Formula	Space group	System	expt.	Method	Remark	Result
rhombohedral As2 Ba3 O8	R$\bar{3}$m	-	density = 5.6 g/cm³ (trigonal), a = 5.753, c = 21.18 Å (trigonal)	PBEsol	-	calculated density 5.671 g/cm³; mean nearest-neighbour distance 1.921 Å; lattice constant a 5.753 Å; cell parameter along the c axis 21.14 Å; mean nearest-neighbour (NN) distance of barium for a coordination number of 5 2.758 Å
orthorhombic B2 Co1 Fe3	Fmm2	(110) surface, slab thickness = 7.2 Å	-	LDA	-	work function Φ 4.41 eV
tetragonal Co1 Fe2 Ni1	P4/mmm	zinc on the cobalt site (Zn$_{\mathrm{Co}}$), x_Zn = 25%	-	LDA	-	DOS within ~0.4 eV of E$_{F}$ 1.172 states/eV per atom; spin polarization near the Fermi level -69.67 %; total spin moment per cell 29.19 Bohr magnetons; max. atomic spin moment m$_{s}$ 2.694 Bohr magnetons
monoclinic Cr1 Li2 O3	C2/c	(001) surface, slab thickness = 9.3 Å	-	PBE+U	-	total magnetic moment per atom 0.33 μB/atom
orthorhombic As1 P1 Ru2	Pmn2$_{1}$	(010) surface, slab thickness = 16.9 Å	-	WC	-	DOS within ~0.2 eV of E$_{F}$ 0.745 states/eV per atom
rhombohedral Hf1 Os1	R$\bar{3}$m	niobium on the hafnium site (Nb$_{\mathrm{Hf}}$), 1-in-16 doping, with +2% equibiaxial strain parallel to (111)	-	PBE	-	substitution energy E$_{sub}$ 1.15 eV
hexagonal C1 Ge1 Si2	P6$_{3}$mc	arsenic on the carbon site (As$_{\mathrm{C}}$), 1 in every 8 substituted	-	r2SCAN	-	DOS within ~0.4 eV of E$_{F}$ 0.136 states/eV per atom
TiTaGe2Si2	F222	-	-	PET-OMat-S (machine-learned potential)	-	bulk modulus B$_{0}$ 147 GPa
rhombohedral Al3 Ga1 O6	R3	neutral oxygen-site vacancy (V$_{\mathrm{O}}$) (site 1 of 2), 40-atom simulation cell, with respect to the elemental phases	-	LDA	-	formation energy 6.11 eV
trigonal Cu1 In1 Se2	P3m1	neutral copper on the indium site (Cu$_{\mathrm{In}}$), 36-atom simulation cell, with respect to the elemental phases	-	PET-OMat-S (machine-learned potential)	-	formation energy 0.42 eV
Zn$_{2}$SiO$_{4}$-II	-	neutral hydrogen interstitial (H$_{\mathrm{i}}$), 28 atoms per supercell	-	r2SCAN	doubtful	total spin moment per cell 0.002 Bohr magnetons; max. atomic spin moment m$_{s}$ 0.000 Bohr magnetons
cuprostibite (Cu$_{2}$Sb)	-	-	volume = 16.28 Å³/atom (diffraction)	PET-OMAD-S (machine-learned potential)	-	V/N 15.8 Å3/atom